Calculated properties

With optB88-vdW, we obtain for BaAl2O4 in P6322 (+3.6% shear strain between [1-100] and [0001]) a computed E_g (direct) of 4.187 eV. When BaAl2O4 (P63) is measured, the optical gap is 6.5 eV (roughly, at 10 K, by ultraviolet excitation spectroscopy, on a powder).

With HSE06 hybrid DFT, we obtain for In3Al2P4Sb in No. 44 a computed E_g (direct) of 1.310 eV and a hole conductivity effective mass (directional harmonic mean) of 0.351 m₀.

Calculations on Rb2TlAsO4 in Imm2 with HSE06 hybrid DFT yield a computed E_g (direct) of 4.920 eV.

With r2SCANh, we obtain for the Li-Ta-Ir-Al compound LiTaIrAl in No. 216 (under biaxial strain of +4.5% in the (001) plane) a computed E_g (direct) of 1.725 eV.

With HSE06+D3(BJ), we obtain for Sn3PtS6Se2 in No. 156 (+1.2% strain applied along the [11-20] axis) a computed E_g (direct) of 2.129 eV.

With HSE06+D3(BJ), we obtain for GaBNAs in No. 187 (under biaxial strain of -1% in the (0001) plane) a computed E_g (direct) of 0.603 eV.

Calculations on Rb2SeCl6 in No. 225 with HSE06 hybrid DFT yield a computed E_g (direct) of 3.483 eV.

With HSE06 hybrid DFT, we obtain for cadmium nitride (CdN6) in No. 5 (+2.4% uniaxial deformation along [100], cell otherwise fixed) a computed E_g (direct) of 3.590 eV.

Calculations on distrontium germanide (Sr2Ge) in No. 225 (-0.5% strain applied along the [111] axis) with MN12-SX yield a computed E_g (direct) of 0.848 eV.

Calculations on lead magnesium zinc selenide (PbMg2ZnSe4) in No. 6 with SCAN yield a computed E_g (direct) of 1.919 eV.

With HSE06 hybrid DFT, we obtain for lithium cadmium arsenide (LiCdAs) in No. 166 a computed E_g (direct) of 0.689 eV.

Calculations on Sn3GeO8 in No. 115 (under biaxial strain of +2% in the (110) plane, other dimensions fixed) with DD-PBE0 yield a computed E_g (direct) of 3.701 eV.

Calculations on Sr2CuO2Cl in No. 166 with DD-PBE0 yield a computed E_g (direct) of 5.216 eV.

Calculations on zincblende mercuric telluride (+1% strain applied along the [111] axis) with MN15 yield a computed E_g (direct) of 0.919 eV. As measured, unstrained HgTe (zincblende, F-43m) has a band gap of 0.0 eV (298 K, zero-gap, direct).

With DFT-LDA, we obtain for magnesium orthovanadate (Mg3V2O8) in No. 64 (under biaxial strain of +1.5% in the (100) plane) a computed E_g (direct) of 3.274 eV. In experiments on unstrained Mg3V2O8 (Cmce), the optical gap is 3.85 eV (fundamental absorption boundary, optical absorption).

With DFT (PBEsol), we obtain for beryllia (BeO) in No. 176 (external pressure of 4.5 GPa) a computed E_g (direct) of 6.584 eV. Experiment gives BeO (P63mc) at ambient pressure a band gap of 10.6 eV.

With r2SCAN+D3(BJ), we obtain for gallium aluminum arsenide (GaAl3As4) in No. 156 a computed E_g (direct) of 1.583 eV. In experiments on Ga0.25Al0.75As (alloy, F-43m), the smallest direct gap is 2.42 eV (300 K, Schottky barrier photoresponse).

Calculations on NaLaIn2I6 in R3 with evGW@r2SCAN yield a computed E_g (direct) of 5.080 eV.

Calculations on zinc iron hydride (Zn2FeH6) in No. 225 with B3LYP yield a computed E_g (direct) of 4.374 eV.

Calculations on MgZn4SSe4 in No. 160 (external pressure of 3 GPa) with HSE06 hybrid DFT yield a computed E_g (direct) of 2.757 eV.

Calculations on Y4Te3SeS3 in No. 5 with HSE06 hybrid DFT yield a computed E_g (direct) of 2.247 eV.

With HSE06 hybrid DFT, we obtain for magnesium mercury zinc selenide (MgHg2ZnSe4) in No. 160 a computed E_g (direct) of 0.940 eV.

Calculations on SeOF2 in P21/m (at 2 GPa) with r2SCAN+D4 yield a computed E_g (direct) of 4.466 eV.

With DD-r2SCANH, we obtain for Li4HF3 in No. 221 ([110]–[001] shear strain: +2.25%) a computed E_g (direct) of 11.49 eV.

With DD-RSH-CAM, we obtain for potassium rhodium selenide (KRhSe2) in No. 166 a computed E_g (direct) of 2.032 eV.

With HSE12, we obtain for thallium(I) tungstate (Tl2WO4) in No. 121 a computed E_g (direct) of 4.881 eV and a hole conductivity effective mass (directional harmonic mean) of 0.890 m₀.

With HSE06+D3(BJ), we obtain for ZnCdAl2Cl8 in P1 a computed E_g (direct) of 4.372 eV.

With PBE0, we obtain for indium(III) nitride (InN) (under biaxial strain of -4.5% in the (10-10) plane) a computed E_g (direct) of 1.302 eV. When unstrained InN (P63mc) is measured, the band gap is 0.7 eV (photoluminescence).

Calculations on GeSi3 in No. 59 with SCAN0 yield a computed E_g (direct) of 2.079 eV.

Calculations on Al6PAs5 in No. 21 (under biaxial strain of +0.75% in the (001) plane) with HSE06 hybrid DFT yield a computed E_g (direct) of 2.038 eV.

With evGW0@PBEsol, we obtain for caesium lithium tungstate (CsLiWO4) in No. 82 a computed E_g (direct) of 6.949 eV.

With HSE06 hybrid DFT, we obtain for BaSnSSe in No. 25 a computed E_g (direct) of 0.759 eV and a hole conductivity effective mass (directional harmonic mean) of 0.197 m₀.